According to HSE, monoclinic Na₂Mn₂SnS₆ in C2/m, #12 has a calculated E_g (direct) of 1.86 eV and a calculated band gap including spin-orbit coupling of 1.82 eV.

According to HSE, monoclinic K₃Na₃CrBr₈ in C2/m, #12 has a calculated E_g (direct) of 2.99 eV.

According to HSE, rock-salt germanium monoselenide in Fm3̄m, #225 has a calculated E_g (direct) of 0.15 eV, a calculated band gap including spin-orbit coupling of 0.12 eV and a calculated lowest direct bandgap including spin-orbit interaction of 0.12 eV. Measurements on GeSe (orthorhombic layered, Pnma) find a smallest direct gap of 1.21 eV (300 K, photoreflectance). Measurements on GeSe (orthorhombic, Pnma) find a band gap of 1.1 eV (indirect).

At the HSE level, monoclinic C₁₂H₁₂O₆P₂ in P2₁/c, #14 shows a calculated E_g (direct) of 3.89 eV and a calculated band gap including spin-orbit coupling of 3.83 eV.

At the HSE level, trigonal Cs₂LiAgF₆ in P3̄m1, #164 shows a calculated E_g (direct) of 3.98 eV.

At the r²SCAN level, monoclinic Fr₅RbF₆ in C2/m, #12 shows a calculated E_g (direct) of 5.31 eV, a calculated band gap including spin-orbit coupling of 5.13 eV and a calculated lowest direct bandgap including spin-orbit interaction of 5.24 eV.

At the HSE level, trigonal InGaZrBr₆ in P3̄1c, #163 shows a calculated E_g (direct) of 2.34 eV and a calculated band gap including spin-orbit coupling of 2.23 eV.

According to HSE, monoclinic xenon(IV) fluoride in P2₁/c, #14 has a calculated E_g (direct) of 5.00 eV, a calculated band gap including spin-orbit coupling of 4.69 eV and a calculated lowest direct bandgap including spin-orbit interaction of 4.92 eV.

At the HSE level, cubic Fr₂PuI₆ in Fm3̄m, #225 shows a calculated E_g (direct) of 1.31 eV.

At the HSE level, triclinic Na₂NiVS₄ in P1̄, #2 shows a calculated E_g (direct) of 1.95 eV.

At the HSE level, rhombohedral Cs₂Cd(SeO₃)₂ in R3̄m, #166 shows a calculated E_g (direct) of 5.52 eV and a calculated band gap including spin-orbit coupling of 5.32 eV.

According to HSE, monoclinic Ba₂CrCl₆ in P2₁/c, #14 has a calculated E_g (direct) of 3.44 eV.